MgPbSe2 in P3m1 by DFT-LDA => volume 30.6 Å³ per atom
ordered Sn0.5Ge0.25Si0.25 in Pmm2, +3% equibiaxial strain in (001) by PET-OMat-S (machine-learned potential) => volume 29.7 Å³ per atom
open-framework Si (Si24), -1.5% equibiaxial strain in (001) by SCC-DFTB (tight binding) => volume 21.5 Å³ per atom; vs measured: unstrained Si (Fd-3m): volume = 20.02 Å³/atom (diffraction)
B20 RuSi, +1.5% equibiaxial strain in (001) by DFT-LDA => volume 13.0 Å³ per atom
fcc Co, nonmagnetic calculation by DFT-LDA => volume 9.6 Å³ per atom; vs measured: Co (Fm-3m): volume = 11.13 Å³/atom (291 K, diffraction)
Mg2OsH6 in Fm-3m by SevenNet-0 (machine-learned potential) => volume 8.3 Å³ per atom
rock salt CrN by GGA-PBE (remark: not the ground state; doubtful) => volume 8.9 Å³ per atom; vs measured: volume = 8.92 Å³/atom (diffraction)
FeCoNi2 in Pmm2, +0.8% equibiaxial strain in (010) by MEAM (force field) => volume 11.3 Å³ per atom
Nb3W3C4 in P4mm, at 2.5 GPa by GGA-PBEsol => volume 11.9 Å³ per atom
ordered Cd0.5Zn0.5Te in P3m1 by bond-order (force field) => volume 30.7 Å³ per atom
cubic K2TeBr6 by r²SCAN => volume 34.6 Å³ per atom; vs measured: volume = 34.47 Å³/atom (diffraction)
GaHfAs2F in P-6m2 by PET-MAD-S 1.6 (machine-learned potential) => volume 20.3 Å³ per atom
Ni3Cd3AlAs in Pmm2, 5 GPa by PET-OMat-S (machine-learned potential) => volume 15.4 Å³ per atom
Rh2NiCu in Cm, ε_[100] = +0.75%, uniaxial by DFT-LDA => volume 12.0 Å³ per atom
Ca6PSbCl6 in P4/mmm by PET-OMAD-S (machine-learned potential) => volume 27.2 Å³ per atom
CrMn2Ni3P3 in Amm2, -2% biaxial strain in the (010) plane by GGA-PBEsol => volume 10.9 Å³ per atom